Calculated properties

Crystal  Symmetry  Method  Remark  Result  lab value
paraelectric Al$_{2}$BaO$_{4}$  -  HSE06 hybrid DFT  -  calculated bandgap 5.61 eV  Al2BaO4 (P63): band gap = 5.8 eV (approximate)
Be$_{4}$FeTi  P$\bar{6}$m2  r2SCAN meta-GGA  -  D$_{calc}$ 3.76 g/cm^3; E$_{coh}$ per atom 4.24 eV/atom; Fermi-level density of states 0.12 per eV per atom  -
Co$_{3}$F$_{4}$  Fd$\bar{3}$m  r2SCAN+U  the magnetic order is undecided  net spin moment 1.04 μ_B/atom  -
PbCa$_{2}$O$_{4}$  Pbam  r2SCAN+rVV10  -  D$_{calc}$ 6.11 g/cm^3; E$_{hull}$ (compound itself excluded from the hull) -46 meV per atom; E$_{coh}$ per atom 5.13 eV/atom  -
Tl$_{6}$SBr$_{4}$  P4/mnc  HSE06, on r2SCAN+rVV10's cells  -  HSE06 E$_{g}$(ε$_{∥}$ = +1%) − E$_{g}$(ε$_{∥}$ = 0) 56 meV  -
BeCl$_{2}$  P$\bar{3}$m1  vdW-DF3-opt2  -  net spin moment 0.00 μ_B/atom  -
Rb$_{2}$O  P$\bar{3}$m1  r2SCAN+rVV10  -  formation energy per atom -1.06 eV/atom  Rb2O (Fm-3m): formation enthalpy = -339 kJ/mol (298 K)
LaSiI  P$\bar{3}$m1  optB86b-vdW  -  net spin moment 0.00 μ_B/atom  -
MnSrO$_{2}$  I$\bar{4}$2d  r2SCAN+U  -  net spin moment 0.00 μ_B/atom  -
BiAcOTe$_{2}$  R$\bar{3}$m  HSE06 hybrid DFT  -  calculated bandgap 1.47 eV  -
Pb3(PO4)2  C2/c  r2SCAN meta-GGA  -  cell volume per atom 15.2 A^3/atom  volume = 13.94 Å³/atom (298 K, diffraction)
CNI  R3m  rev-vdW-DF2  -  net spin moment 0.00 μ_B/atom  -